{"formula": "N2S3Cl2", "sg": "P21", "xc": "r²SCAN+D4", "mean atomic volume [Å³ per atom]": 22.5}
{"formula": "Pb3Zn3WO6(PO4)2", "sg": "P321", "xc": "r²SCAN+rVV10", "mean atomic volume [Å³ per atom]": 13.5, "experimental value": "volume = 13.79 Å³/atom (293 K, diffraction)"}
{"formula": "BaPtSb", "sg": "P-6m2", "xc": "r²SCAN+rVV10", "mean atomic volume [Å³ per atom]": 29.3}
{"formula": "Li3Bi", "sg": "P6_3/mmc", "xc": "r2SCAN meta-GGA", "mean atomic volume [Å³ per atom]": 19.3}
{"formula": "La3Fe5O12", "sg": "R3", "xc": "r2SCAN meta-GGA", "mean atomic volume [Å³ per atom]": 11.7}
{"formula": "ordered K1.25Na0.75O", "sg": "Amm2", "xc": "HSE06 hybrid DFT", "mean atomic volume [Å³ per atom]": 18.9}
{"formula": "CoCrBr4", "sg": "P2_12_12", "xc": "r²SCAN+U+rVV10", "mean atomic volume [Å³ per atom]": 25.2}
{"formula": "LiMn2CuP2", "sg": "P4_222", "xc": "r2SCAN meta-GGA", "mean atomic volume [Å³ per atom]": 15.2}
{"formula": "BaAl2Sb2O7", "sg": "R32", "xc": "r2SCAN meta-GGA", "mean atomic volume [Å³ per atom]": 17.2}
{"formula": "Ca3Ti3Ni4Si4", "sg": "P-3m1", "xc": "GGA-PBE", "mean atomic volume [Å³ per atom]": 19.9}
{"formula": "LaW2Os2B4", "sg": "P-4", "xc": "GGA-PBE", "mean atomic volume [Å³ per atom]": 13.5}
{"formula": "MnSeO3·H2O", "sg": "Ama2", "xc": "r²SCAN+U", "mean atomic volume [Å³ per atom]": 12.1}
{"formula": "LiAlPoTe", "sg": "I212121", "xc": "HSEsol", "mean atomic volume [Å³ per atom]": 30.6}
{"formula": "ZrTa8S", "sg": "P4/nmm", "xc": "GGA-PBE", "mean atomic volume [Å³ per atom]": 18.5}
{"formula": "Sr2BeN2", "sg": "I4/mmm", "xc": "r2SCAN meta-GGA", "mean atomic volume [Å³ per atom]": 17.2}
{"formula": "MoCr2Co2Be18", "sg": "Fd-3m", "xc": "r2SCAN meta-GGA", "mean atomic volume [Å³ per atom]": 9.2}
{"formula": "Na2AgTaS4", "sg": "I-4", "xc": "r²SCAN+rVV10", "mean atomic volume [Å³ per atom]": 23.5}
{"formula": "V2IrC", "sg": "P6_3/mmc", "xc": "r2SCAN meta-GGA", "mean atomic volume [Å³ per atom]": 11.4}
{"formula": "La2CoMnO6", "sg": "Pmma", "xc": "r2SCAN meta-GGA", "mean atomic volume [Å³ per atom]": 11.7}
{"formula": "CaLaNS", "sg": "Pnma", "xc": "r²SCAN+rVV10", "mean atomic volume [Å³ per atom]": 20.7}
{"formula": "Pt6BeB", "sg": "Fm-3m", "case": "no spin", "xc": "r2SCAN meta-GGA", "mean atomic volume [Å³ per atom]": 17.5}
{"formula": "Mn5O8", "sg": "R-3m", "xc": "r²SCAN+U", "mean atomic volume [Å³ per atom]": 10.7, "experimental value": "Mn5O8 (C2/m): volume = 10.42 Å³/atom (diffraction)"}
{"formula": "Pb3WO6", "sg": "P2_1/m", "xc": "GGA-PBE", "mean atomic volume [Å³ per atom]": 20.6}
{"formula": "UPtAs", "sg": "P63/mmc", "xc": "BEEF-vdW", "mean atomic volume [Å³ per atom]": 21.1}